Calculated properties

EAM (force field) gives cubic AlNi2W (Fm-3m) a shear modulus (Hill average) of 48.49 GPa, a Young's modulus (Hill average) of 131.4 GPa, an elastic constant C11 of 183.0 GPa, an elastic constant C12 of 135.6 GPa, an elastic constant C44 of 78.03 GPa and a Poisson's ratio (Hill average) of 0.355. DFT-LDA predicts that orthorhombic CaHf2O5 (Cmcm) (-1.5% (001) biaxial strain) (remark: doubtful) has a hole mass (harmonic mean over directions) of 1.690 m_e. r²SCAN predicts that orthorhombic Ga2Ru (Fddd) has a bulk modulus of 179 GPa. GGA-PBE gives Ti5TaC4 (P3m1) a formation energy of -0.7 eV/atom. LAK gives hexagonal Al5Mo (P6322) a formation energy of -0.3 eV/atom. Tersoff (force field) gives 2H-Ge (at a pressure of 1.5 GPa) a volume of 22 Å³/atom. When Ge (Fd-3m) at ambient pressure is measured, the volume is 22.64 Å³/atom (298 K, diffraction). GGA-PBEsol predicts that hexagonal GdTlZn (P63/mmc) has a density of 10.48 g/cm³, a mean distance to the nearest neighbour of 2.879 Å, a lattice constant a of 4.677 Å, a lattice constant c of 7.145 Å and a mean distance from the Gd site to its 12 nearest neighbours of 3.237 Å. rev-vdW-DF2 gives monoclinic CdSSeSn (Pm) a density of states within about 0.2 eV of the Fermi level of 0.087 states/eV per atom. HSE06@PBE predicts that monoclinic CaGaN2Tl (Cm) has a calculated smallest direct gap of 1.057 eV. GGA-PBE predicts that B2 HgMn has a magnetic moment of 0.0 μB/atom. PET-OMat-S (machine-learned potential) gives tetragonal AsCoW (P4/nmm) a formation energy of 0.1 eV/atom. MACE-MPA-0 (machine-learned potential) gives Al2O2Se (I4/mmm) (remark: doubtful: the cell is unstable against strain in DFT) an elastic constant C11 of 210.8 GPa, an elastic constant C12 of 105.9 GPa, an elastic constant C13 of 25.86 GPa, an elastic constant C33 of 187.4 GPa and an elastic constant C44 of -24.77 GPa. PBE0 gives CuPt-ordered InGaAs2 (R3m) (+2.4% biaxial strain in the (0001) plane) (remark: doubtful: the run may have ended in a false, metastable or unconverged electronic or spin state) a calculated band gap of 1.0 eV. When Ga0.5In0.5As (alloy, F-43m) is measured, the band gap is 0.72 eV (polycrystal, 300 K, direct, n = 5e16 to 2.5e18 cm-3, photoconductivity). SCAN predicts that orthorhombic CN2NbTaV (Amm2) has a density of states within about 0.4 eV of the Fermi level of 0.286 states/eV per atom. PET-OMat-S (machine-learned potential) gives cubic BaO6PbTi2 (Fm-3m) a volume of 13 Å³/atom. vdW-DF-cx predicts that orthorhombic As (Cmce) (+3% [001] uniaxial strain) has a volume of 24 Å³/atom. In the lab, unstrained As (Cmce) shows a volume of 22.43 Å³/atom (diffraction). GGA-PBE gives beta-SrSi2 (I41/amd) (+2.4% uniaxial strain along [001]) a density of states within about 0.2 eV of the Fermi level of 0.306 states/eV per atom, an energy relative to the unstrained cell of 4.705 meV/atom and a uniaxial stress, positive in tension of 2.882 GPa. PET-OMat-S (machine-learned potential) gives TiO2(B) (C2/m) (+2.4% biaxial strain in the (001) plane, other dimensions held) an energy relative to the unstrained cell of 17.81 meV/atom and a mean in-plane stress, positive in tension of 9.066 GPa. DFT-LDA gives hexagonal MoReTe4 (P-6m2) a formation energy of -0.1 eV/atom. GGA-PBEsol predicts that cubic As3Ga4P (P-43m) has a calculated band gap of 0.7 eV. Measurements on As3Ga4P (alloy, F-43m) find a band gap of 1.72 eV (film, photoluminescence). TPSS predicts that monoclinic Mn5O8 (C2/m) has a largest spin moment on one atom of 3.961 μB. Experimentally, Mn5O8 (C2/m) has an ordered moment of 2.4 μB (for Mn, 9 K, neutron powder diffraction). RPBE gives rhombohedral CNZr2 (R-3m) (+0.5% (0001) biaxial strain) a volume of 13 Å³/atom. GGA-PBE gives tetragonal O3RuSr (I4/mcm) (-2.4% (100) biaxial strain) a volume of 12 Å³/atom. In experiments on unstrained O3RuSr (Pnma), the volume is 12.08 Å³/atom (diffraction). MACE-MPA-0 (machine-learned potential) predicts that orthorhombic Fe2MnNi9 (Cmmm) has a formation energy of -0.1 eV/atom. GGA-PBE predicts that TiFe3B4 (Cmcm) has a volume of 9 Å³/atom. GGA-PBE gives cubic CoNiSi (F-43m) a density of 6.280 g/cm³, a mean distance to the nearest neighbour of 2.322 Å, a lattice constant a of 5.362 Å and a mean distance from the Co site to its 4 nearest neighbours of 2.322 Å. r²SCAN gives NaTi4Co3O12 (Immm) a magnetic moment of 0.1 μB/atom. PET-OMat-S (machine-learned potential) predicts that orthorhombic Co3Rh (Cmmm) has a volume of 12 Å³/atom. GGA-PBE predicts that Cd6S5Se (P3m1) has a bulk modulus of 54 GPa. GFN1-xTB (tight binding) gives tetragonal S2Ti (I-42d) (at a pressure of 1.5 GPa) (remark: doubtful: it relaxed to a cell whose proportions differ from the given one's by over 8%) a volume of 21 Å³/atom. Measurements on S2Ti (C2/m) at ambient pressure find a volume of 39.12 Å³/atom (diffraction). r²SCAN+D3(BJ) gives rhombohedral Ga2SSe (R3m) a volume of 23 Å³/atom. MACE-MPA-0 (machine-learned potential) predicts that tetragonal Co6TaTi (P4/mmm) (+4.5% (100) biaxial strain) has a volume of 12 Å³/atom.